Task: estimate the hybrid DFT (HSE06) result for zircon-type ZrSiO4.
Answer: calculated widest DOS gap near the Fermi level E_F 6.470 eV and calculated E_gap (HOMO-LUMO) 6.470 eV
When it is measured, the band gap is 6.5 eV (body-centred tetragonal, approximate).

Task: estimate the hybrid DFT (HSE06) result for a neutral Cu interstitial defect in Ca6TiO8 (Fm-3m, no. 225) (30 atoms per supercell) (remark: doubtful: a missing or small moment may come from starting with too little spin, or none).
Answer: calculated widest DOS gap near the Fermi level E_F 2.930 eV, calculated E_gap (HOMO-LUMO) 0.000 eV, total spin magnetic moment of the cell 0.000 μ_B and maximum atom-resolved spin moment 0.000 μ_B

Q: What does DD-RSH-CAM give for a substitutional Ce impurity at the Sr site in SrSnO3 (Imma, no. 74) (25% Ce-doped) (remark: doubtful: the moment doesn't fit the electron count, so bands are partly filled on this k-mesh)?
A: The calculated widest DOS gap near the Fermi level E_F is 2.849 eV, the calculated E_gap (HOMO-LUMO) is 0.000 eV, the total spin magnetic moment of the cell is 1 μ_B and the maximum atom-resolved spin moment is 0.986 μ_B.
Experimentally, SrSnO3 (Pnma) has an optical gap of 3.88 eV (298 K, direct allowed, undoped sample, UV-visible absorption).

Q: What does hybrid DFT (HSE06) give for MgCd3Hg2S6 (Cm, no. 8)?
A: The calculated widest DOS gap near the Fermi level E_F is 1.651 eV and the calculated E_gap (HOMO-LUMO) is 1.651 eV.

Task: estimate the HSE12s result for a substitutional Cu impurity at the Ni site in SrNi2F6 (P-31m, no. 162) (1 in every 6 substituted) (remark: doubtful).
Answer: calculated widest DOS gap near the Fermi level E_F 6.536 eV

Task: estimate the CAM-B3LYP result for a substitutional Se impurity at the Ge site in beta-Ge3N4 (1 in every 18 substituted).
Answer: calculated widest DOS gap near the Fermi level E_F 5.187 eV and calculated E_gap (HOMO-LUMO) 5.187 eV

Q: What does DFT (r2SCAN) give for a substitutional Sb impurity at the Si site (site 2 of 2) in ordered Mg0.5Hg0.5SiAs2 (I-4, no. 82) (1 in every 16 substituted)?
A: The calculated widest DOS gap near the Fermi level E_F is 0.807 eV and the calculated E_gap (HOMO-LUMO) is 0.000 eV.

Task: estimate the hybrid DFT (HSE06) result for a neutral N vacancy (site 2 of 4) in Sc5InN6 (Pmmm) (24-atom cell).
Answer: calculated widest DOS gap near the Fermi level E_F 0.812 eV and calculated E_gap (HOMO-LUMO) 0.000 eV

Task: estimate the r²SCAN+D3(BJ) result for a substitutional Sc impurity at the Sr site in SrH2O2 (Pnma, no. 62) (1 in every 8 substituted).
Answer: calculated widest DOS gap near the Fermi level E_F 3.353 eV and calculated E_gap (HOMO-LUMO) 0.227 eV

Q: What does hybrid DFT (HSE06) give for a substitutional As impurity at the Sb site (site 8 of 8) in ordered In0.125Ga0.875Sb (Cm, no. 8) (1 in every 24 substituted)?
A: The calculated widest DOS gap near the Fermi level E_F is 0.354 eV and the calculated E_gap (HOMO-LUMO) is 0.354 eV.

Q: What does HSE03 give for a substitutional Fe impurity at the Ni site (site 2 of 2) in α-NiMoO4 (1 in every 4 substituted)?
A: The calculated widest DOS gap near the Fermi level E_F is 1.421 eV, the calculated E_gap (HOMO-LUMO) is 1.413 eV, the total spin magnetic moment of the cell is 10 μ_B and the maximum atom-resolved spin moment is 3.539 μ_B.
Experiment gives undoped NiMoO4 (monoclinic alpha-NiMoO4, C2/m) a band gap of 2.35 eV (powder, UV-Vis absorption).

Task: estimate the hybrid DFT (HSE06) result for a substitutional Cu impurity at the Zn site (site 1 of 2) in ordered Cd0.4Zn0.6O (Imm2, no. 44) (1 in every 9 substituted).
Answer: calculated widest DOS gap near the Fermi level E_F 1.486 eV, calculated E_gap (HOMO-LUMO) 1.486 eV, total spin magnetic moment of the cell 1 μ_B and maximum atom-resolved spin moment 0.776 μ_B
Experiment gives Cd0.4Zn0.6O (alloy, wurtzite, P63mc) an optical gap of 2.95 eV (direct, electrodeposited polycrystalline film, optical transmission).